B2 Co2 Hf1 (space group I4/mmm, #139) by DFT-HSE06 → calculated band gap 0.00 eV
Al1 N3 Si1 Zn1 (space group P2_1, #4) by DFT-PBEsol → mean electron mass 0.33 electron masses
Ca1 N2 Sr1 Zn1 (space group I4mm, #107) by PBE0 → calculated smallest direct gap 2.398 eV
La1 Mo1 N3 (space group Pmc2_1, #26), uniaxial strain ε = -0.8% along [010] by DFT-r2SCAN → longest distance from Mo to its first shell of neighbours 2.013 Å
Cu3Ge (space group Pm-3m) by DFT-r2SCAN → density of states within about 0.2 eV of the Fermi level 0.297 states/eV per atom, mean Fermi velocity 10.28 10⁵ m/s, Drude plasma energy (mean over directions) 8.435 eV, resistivity times mean free path, ρλ (mean over directions) 7.482 10⁻¹⁶ Ω m²
Al2 S2 Se1 (space group C2/m, #12) by DFT (LDA) → hole mass (harmonic mean over directions) 0.611 m_e
Al2 Co1 Ni1 (space group Cm, #8) by DFT-PBEsol → bulk modulus 173 GPa
ordered MgS0.25Te0.75 (space group Cm, #8), (001) plane strained biaxially by +2% by DFT-PBEsol → lowest optical phonon at the zone centre (negative if imaginary) 40.33 cm⁻¹, mean electronic relative permittivity 5.417, long-wavelength refractive index (mean over directions) 2.328
ScInS2 (space group R-3m) by DFT-PBEsol → bulk modulus 55 GPa
Zr3SeS5 (space group R3), -0.5% biaxial strain in the (0001) plane by HSE06+D3 → calculated band gap 1.63 eV
Ag2AlGaS3Te (space group P1) by DFT-r2SCAN → mean electronic relative permittivity 6.455, long-wavelength refractive index (mean over directions) 2.541
Ag1 Al1 Ge1 S2 Se2 (space group C2, #5) by DFT-HSE06 → calculated band gap 2.78 eV
Bi1 Ca3 I2 Mg1 P1 (space group Pm, #6) by DFT-PBEsol → volume 30.9 Å³ per atom
MgTe (magnesium telluride) (space group P4_2/mnm, #136) by LDA+U+SOC → lowest optical phonon at the zone centre (negative if imaginary) 10.31 cm⁻¹
Mn3PdPt2Ni6 (space group C2/m) by DFT-HSE06 (remark: doubtful: the cell isn't fully relaxed) → density of states within about 0.4 eV of the Fermi level 0.345 states/eV per atom, spin polarisation near the Fermi level -31.24 %, largest spin moment on one atom 4.256 μB, energy of mixing from MnPtNi2 and MnPdNi2 in the P4/mmm structure 0.833 meV/atom
rhombohedral graphite (C) (space group R-3m) by rev-vdW-DF2 → volume 8.7 Å³ per atom [experiment: volume = 8.74 Å³/atom (diffraction)]
S3 Se3 Sn1 W2 (space group Cm, #8), (001) plane strained biaxially by -0.8% by PET-OMat-S+D3(BJ) (machine-learned potential) → energy relative to the unstrained cell 1.296 meV/atom, mean in-plane stress, positive in tension -1.270 GPa
N2 Sc1 Y1 (space group P-3m1, #164) by DFT-PBEsol (remark: without LO-TO splitting) → top optical phonon 598 cm⁻¹
As4 Nb1 O4 Ta3 (space group P1, #1) by DFT-r2SCAN → volume 15.6 Å³ per atom
ScNi4In (space group F-43m) by WC → volume 13.2 Å³ per atom
Cd1 Se1 Te1 Zn1 (space group Pmm2, #25), (001) plane strained biaxially by +1% by PBEsol on HSE06 bands with spin–orbit coupling → electron mobility at 300 K (mean over directions) 852.7 cm²/(V s), electron mobility at 300 K (in the strained plane, on average) 848.2 cm²/(V s), electron mobility at 300 K (normal to the strained plane) 861.6 cm²/(V s), hole mobility at 300 K (mean over directions) 115.3 cm²/(V s), hole mobility at 300 K (in the strained plane, on average) 135.3 cm²/(V s), hole mobility at 300 K (normal to the strained plane) 75.33 cm²/(V s)
As2 Cs1 Mg4 P1 (space group P4/mmm, #123) by HISS → volume 26.3 Å³ per atom
Al1 C1 Zr2 (space group P6_3/mmc, #194), lattice fixed to that of Nb2AlC by DFT-r2SCAN → density of states within about 0.2 eV of the Fermi level 0.450 states/eV per atom
MgZnBe2Se4 (space group I-4) by DFT-PBEsol → static permittivity 8.7